Calculated properties

With DFT (PBE), we obtain for ZrTiSi4 (Amm2) (-0.5% biaxial strain in the (001) plane) a d_max from Ti to its first coordination shell of 2.796 Å and an out-of-plane strain normal to (001) of 0.409 %.

With DFT (PBE), we obtain for Zr3Si3N8 (Pm) (on the lattice of Ge3Si3N8) a ⟨dNN⟩ of 1.781 Å and an average distance from the Zr site to its 4 nearest neighbors of 2.009 Å.

Calculations on LiAsF6 (R-3) (+3.38% shear strain between [11-20] and [1-100]) with DFT (PBEsol) (remark: without LO-TO splitting) yield a highest phonon wavenumber at q = 0 (without LO–TO splitting) of 666 cm⁻¹. Measurements on unstrained LiAsF6 (R-3) find a highest zone-centre phonon of 712 cm⁻¹ (powder, infrared absorption).

Calculations on B2Al3As4Sb (Cm) with DFT-LDA (remark: doubtful: it includes the strain energy of another functional's geometry) yield an E_f of 0.06 eV atom⁻¹.

With DFT (PBE), we obtain for CoSi2 (P4/mmm) a DOS within ~0.2 eV of EF of 0.550 states/eV per atom and a maximum site-projected spin moment of 0.179 μ_B.

Calculations on Pb3ZrSn2O9 (P4mm) with DFT (PBE) (remark: doubtful: it includes the strain energy of another functional's geometry) yield an E_f of -1.60 eV atom⁻¹.

With rSCAN, we obtain for Ag (R-3m) (+3% uniaxial strain along [1-100]) a DOS within ~0.2 eV of EF of 0.269 states/eV per atom and a ⟨vF⟩ of 13.89 10⁵ m/s.

With RPBE, we obtain for CuMgSe2 (R3m) (-1% uniaxial strain along [0001]) a computed E_gap of 0.00 eV.

Calculations on YGaAl2O6 (R32) (R3 order with 75% unlike pairs) with DFT (PBE) yield a mean atomic volume of 10.5 Å³ per atom.

Calculations on Pb2CGe (P3m1) (at 2 GPa) with DFT-LDA yield a DOS within ~0.4 eV of EF of 0.376 states/eV per atom.

Calculations on ordered GeS0.2Se0.2Te0.6 (Cm) with r2SCAN meta-GGA yield a mean atomic volume of 25.8 Å³ per atom.

With GW (G₀W₀@PBE), we obtain for AlSb a computed E_gap of 1.72 eV. Experimentally, it has a band gap of 1.63 eV (300 K, bulk).